crystal	space group	expt.	method	remark	result
trigonal MoGe₃S₄Se₄	#156	-	PBEsol+DMFT	-	largest long-lived d-shell local moment in the paramagnetic state 0.292 μB; maximum instantaneous local moment of a d shell 1.878 μB; quasiparticle mass renormalisation 1.147
BaSrLaBiO6	Cm	-	vdW-DF-C09	doubtful: it includes the strain energy of another functional's geometry	heat of formation -2.6 eV/atom
tetragonal Sc₂CoIn₈ intermetallic	#123	-	r2SCAN+rVV10	-	DOS within ~0.4 eV of EF 0.412 states/eV per atom
B27-TiB	-	volume 10.67 Å³/atom (diffraction)	PBEsol	-	volume 10 Å³/atom